DFT results

Task: estimate the SCAN+rVV10 result for CaCu$_3$ (space group #166).
Answer: electronic density of states near the Fermi level (within about 0.4 eV) 0.383 states/eV per atom

Q: What does r²SCAN+SOC give for the (10-10) surface of Ca3PdIn3Ge2 (space group P-62m) (6.3 Å film)?
A: The work function Φ is 3.5 eV.

Task: estimate the PBEsol result for SrYAuSe$_3$(010) surface (space group #11) (thickness t = 10.2 Å).
Answer: calculated energy gap 1.2 eV

Q: What does LDA give for the point defect Rh$_\text{Mg}$ in orthorhombic MgSiN$_2$ (1 in every 8 substituted)?
A: The total spin moment per cell is 1 Bohr magnetons and the highest spin moment of any atom is 0.594 Bohr magnetons.

Task: estimate the PBEsol result for La2YBiTe2 (space group C2).
Answer: bulk modulus K 61 GPa

Task: estimate the PBEsol result for V substituting for Nb (next to 7 Mo and 1 Nb) in Nb9Mo7 (space group Pm-3m) (1 in 18).
Answer: electronic density of states near the Fermi level (within about 0.4 eV) 0.755 states/eV per atom

Q: What does sX-LDA give for Ba$_2$GeBi$_2$ (space group #12)?
A: The calculated energy gap is 0.0 eV.

Q: What does r2SCAN give for rock-salt MgSe (space group #225)?
A: The bulk modulus K is 66 GPa.
When MgSe (Fm-3m) is measured, the bulk modulus is 62.8 GPa (powder, energy-dispersive X-ray diffraction under pressure).

Q: What does HSE03 give for the point defect Ga$_\text{Si}$ (9-fold site) in hexagonal ScRuSi (1 in every 9 substituted)?
A: The electronic density of states near the Fermi level (within about 0.4 eV) is 0.151 states/eV per atom.

Q: What does PBEsol give for PdPtGe (space group #129)?
A: The E$_{form}$ is -0.5 eV atom⁻¹.

Q: What does r2SCAN give for the (100) surface of Co3Ni2O8 (space group C2/m) (13.3 Å film)?
A: The average nearest-neighbor distance is 1.837 Å, the geometric slab thickness excluding atomic radii is 12.07 Å and the shortest nearest-neighbor distance is 1.795 Å.

Task: estimate the PET-OMAD-S (machine-learned potential) result for the point defect Sb$_\text{Te}$ in HfSTe (space group #164) (1 in every 8 substituted) (remark: doubtful: it includes the strain energy of another functional's geometry).
Answer: substitutional energy 1.3 eV

Q: What does PBEsol give for Au$_6$GeBi$_2$ (space group #164)?
A: The electronic density of states near the Fermi level (within about 0.2 eV) is 0.330 states/eV per atom.

Task: estimate the PBEsol result for LiVO2 (space group I41/amd).
Answer: electronic density of states near the Fermi level (within about 0.4 eV) 0.476 states/eV per atom and highest spin moment of any atom 1.174 Bohr magnetons

Task: estimate the r2SCAN result for the neutral point defect V$_\text{Ba}$ in Ba$_2$HfFeO$_6$ (space group #225) (supercell size: 30 atoms).
Answer: electronic density of states near the Fermi level (within about 0.4 eV) 0.147 states/eV per atom, spin polarization P close to the Fermi level 68.88 %, total spin moment per cell 10 Bohr magnetons and highest spin moment of any atom 3.161 Bohr magnetons

Task: estimate the HSE06 result for a neutral As interstitial in In3PAs2 (space group P-3m1) (24-atom cell, from the pure elements) (remark: doubtful: it includes the strain energy of another functional's geometry).
Answer: defect formation energy 1.5 eV

Q: What does PBEsol give for Rh$_5$Sn(010) surface (space group #12) (thickness t = 3.9 Å)?
A: The surface energy σ is 2.2 J/m2.

Task: estimate the HSE06 result for the (110) surface of TaNb4CN4 (space group I4mm) (8.8 Å film).
Answer: calculated energy gap 0.0 eV

Task: estimate the vdW-DF2 result for Sn substituting for V in a sheet of PtV2S6 (1 in 6) (remark: doubtful).
Answer: work function Φ 6.1 eV

Task: estimate the BEEF-vdW result for the point defect Pt$_\text{Au}$ in SrCaAuSi$_3$ (space group #69) (1 in every 4 substituted).
Answer: electronic density of states near the Fermi level (within about 0.4 eV) 0.274 states/eV per atom

Q: What does LDA give for a (100)-cut slab of Al$_2$BP$_3$ (film thickness ~7 Å, plane indexed on the ordered lattice)?
A: The conduction band minimum below the vacuum level is 4.9 eV.

Q: What does HSE06 give for La$_2$Au$_6$Al(11$\bar{2}$0) surface (space group #164) (thickness t = 12.5 Å)?
A: The electronic density of states near the Fermi level (within about 0.2 eV) is 0.364 states/eV per atom.

Task: estimate the PBEsol result for Nb substituting for Sc (next to 2 Hf, 9 Sc and 1 Zr) in Sc8Hf2Zr (space group P-1) (1 in 24).
Answer: electronic density of states near the Fermi level (within about 0.4 eV) 1.475 states/eV per atom

Q: What does PBEsol+SOC give for a (001)-cut slab of ZrTiSi (thickness t ≈ 7 Å (ordered-cell indices), V substitution at the outermost Zr sites)?
A: The work function Φ is 4.4 eV.

Q: What does HSE06 give for a (10-10) film of YPt2Sn (about 12 Å thick)?
A: The work function Φ is 3.8 eV.

Q: What does HSE06 give for the point defect S$_\text{O}$ (site 3 of 4) in Be$_2$La$_2$O$_5$ (space group #15) (1 in every 20 substituted)?
A: The calculated largest spacing between adjacent energy levels near the Fermi level is 5.016 eV and the calculated electronic gap between occupied and empty levels is 5.016 eV.

Q: What does LDA give for ZrPdNiSn(110) surface (space group #216) (thickness t = 9.1 Å)?
A: The work function Φ is 4.3 eV.

Task: estimate the HSE06 result for the (010) surface of CuInS2 (space group Pna21) (7.7 Å film).
Answer: calculated lowest direct bandgap 1.943 eV
As measured, bulk CuInS2 (chalcopyrite, I-42d) has a band gap of 1.53 eV.

Q: What does HSE12s give for neutral antisite Fe on the La sublattice in La₂FeSnO₆ (space group R3̄, No. 148) (40-atom cell) (remark: not the ground state)?
A: The calculated largest spacing between adjacent energy levels near the Fermi level is 1.007 eV, the calculated electronic gap between occupied and empty levels is 0.844 eV, the total spin moment per cell is 21 Bohr magnetons and the highest spin moment of any atom is 4.219 Bohr magnetons.

Q: What does LDA give for NaCl-type NpS?
A: The total magnetic moment per atom is 1.8 μ_B/atom.

Task: estimate the r²SCAN+rVV10 result for the point defect Fe$_\text{Co}$ in Li$_2$CoGeS$_4$ (space group #7) (1 in every 4 substituted).
Answer: calculated largest spacing between adjacent energy levels near the Fermi level 0.699 eV and calculated electronic gap between occupied and empty levels 0.699 eV

Q: What does PET-OMat-S (machine-learned potential) give for Pd$_4$AuCu (space group #123)?
A: The C$_{44}$ is 67.15 GPa, the Poisson's ratio (Voigt–Reuss–Hill average) is 0.388, the aggregate compressional wave velocity V$_P$ is 4.038 km/s, the transverse elastic wave velocity in the polycrystal is 1.726 km/s and the θ$_D$ from elastic constants is 234.7 K.